DFT results

When Au2CaBaAs2 (Pnnm, no. 58) is calculated with DFT-r2SCAN, the calculated density is 7.95 g/cm3, the E_hull (compound itself excluded from the hull) is 38 meV per atom, the energy of cohesion is 3.79 eV/atom and the DOS(EF) is 0.04 per eV per atom.
When Ru4Nb5B (Pm, no. 6) is calculated with DFT-r2SCAN, the net spin moment is 0.00 Bohr magnetons per atom.
We ran DFT-r2SCAN on Ir3WSi4 (P21/m, no. 11) and found that its volume is 14.1 A^3/atom.
We ran DFT-r2SCAN on NaMgScTeO6 (P21) and found that its volume is 10.9 A^3/atom.
We ran DFT-r2SCAN on Ga2Ir2Th3 (Immm, no. 71) and found that its calculated Eg is 0.00 eV.
When cubic V4GaS8 is calculated with DFT-PBEsol, the calculated density is 4.10 g/cm3, the E_hull (compound itself excluded from the hull) is 8 meV per atom and the DOS(EF) is 0.63 per eV per atom.
When L21 AlTiFe2 (double counting: fixed, bands: pbesol, kelvin: 600) is calculated with PBEsol+DMFT at 600 K with a fixed double counting, the magnetic-ion contribution to the states at the poorer edge of the DMFT gap (0 if there is no gap or a wide band sets it) is 0.00 %.
When AlAu6Si (P2/c, no. 13) is calculated with DFT-r2SCAN, the volume is 18.3 A^3/atom.
When Ni2Mn2SiAs (R3m, no. 160) is calculated with DFT-r2SCAN, the rigidity modulus is 54 GPa and the E is 143 GPa.
When AuMgSb (F-43m, no. 216) is calculated with r²SCAN+rVV10, the volume is 22.4 A^3/atom.
We ran r²SCAN+rVV10 on Cu4MnC2S2 (P-1, no. 2) and found that its ΔHf is -0.24 eV/atom.
Experiment gives OsCrSr2O6 (R-3) a saturation moment per atom of 0.022 μB (polycrystal, 4.5 K, vibrating-sample magnetometry up to 35 T). When OsCrSr2O6 (P4/mcc, no. 124) is calculated with r²SCAN+U, the net spin moment is 0.00 Bohr magnetons per atom.
We ran r²SCAN+U+rVV10 on Co2Sr3O5Br2 (C2, no. 5) and found that its net spin moment is 0.00 Bohr magnetons per atom.
When In2WN4 (Pmma) is calculated with DFT-r2SCAN, the calculated Eg is 0.40 eV.
When CuFe2Zr (R3m, no. 160) is calculated with DFT-r2SCAN, the calculated density is 7.81 g/cm3, the E_hull (compound itself excluded from the hull) is 32 meV per atom, the energy of cohesion is 4.87 eV/atom and the DOS(EF) is 0.58 per eV per atom.
When MgGe2As2 (I41/amd, no. 141) is calculated with r²SCAN+rVV10, the bulk modulus is 61 GPa.
We ran r²SCAN+rVV10 on the (001) surface of CoBr2 (Pna21) (remark: may be polar) and found that its surface energy σ is 0.38 J m-2.
When Ca3RhBi3 (Cmce) is calculated with DFT-r2SCAN, the calculated density is 6.61 g/cm3, the E_hull (compound itself excluded from the hull) is 90 meV per atom, the energy of cohesion is 3.39 eV/atom and the DOS(EF) is 0.20 per eV per atom.
In experiments on CuWO4 (P-1), the density is 7.5 g/cm³ (298 K). When CuWO4 (copper tungstate) (I41/a, no. 88) is calculated with r²SCAN+U, the calculated density is 7.73 g/cm3 and the E_hull (compound itself excluded from the hull) is 101 meV per atom.
When MgMn3Ni4 (P4/mmm) is calculated with DFT-r2SCAN, the ΔHf is -0.25 eV/atom.
When ZnAgCoMoVSi (P1, no. 1) is calculated with DFT-r2SCAN, the volume is 13.3 A^3/atom.
We ran DFT-r2SCAN on InGe3N5 (Pm, no. 6) and found that its volume is 13.1 A^3/atom.
When HgAu2As2 (C2/m, no. 12) is calculated with r²SCAN+rVV10, the ΔHf is -0.04 eV/atom.
When Ga2FeGe (P42/mnm, no. 136) is calculated with DFT-r2SCAN, the calculated density is 7.04 g/cm3, the E_hull (compound itself excluded from the hull) is 118 meV per atom, the energy of cohesion is 3.52 eV/atom and the DOS(EF) is 0.26 per eV per atom.
When Tc2Al (I4/mmm) (compare: elements) is calculated with DFT (LDA), the LDA equilibrium volume is 13.50 A^3/atom and the energy of formation ΔEf (DFT-LDA) is -0.408 eV/atom.
We ran DFT-r2SCAN on Au6Cs5 (P4/mmm, no. 123) and found that its volume is 35.5 A^3/atom.
When HfNi2N (P21/c) is calculated with DFT-r2SCAN (remark: the magnetic order is undecided), the net spin moment is 0.27 Bohr magnetons per atom.
We ran DFT-r2SCAN on the Sc6CaK8GeS16 (221) surface (P2/m, no. 10) and found that its surface energy σ is 0.30 J m-2.
When La4O5 (P-3m1, no. 164) is calculated with DFT-r2SCAN, the max. atomic moment is 0.22 Bohr magnetons, the saturation magnetisation μ_0M_s is 0.01 T, the magnitude of the spin polarisation of the Fermi-level density of states is 24 % and the energy change from FM to the most stable non-FM ordering is 51 meV per magnetic atom.
When Tm4OsTe (Pnma) is calculated with DFT-r2SCAN, the calculated density is 10.85 g/cm3, the E_hull (compound itself excluded from the hull) is -1 meV per atom and the DOS(EF) is 0.70 per eV per atom.
We ran r²SCAN+rVV10 on TiHfCrO7 (P-3, no. 147) and found that its ΔHf is -2.83 eV/atom.
When Cd2AsSe4F (Pbcn, no. 60) is calculated with r²SCAN+rVV10, the calculated density is 5.61 g/cm3, the E_hull (compound itself excluded from the hull) is 50 meV per atom and the energy of cohesion is 2.92 eV/atom.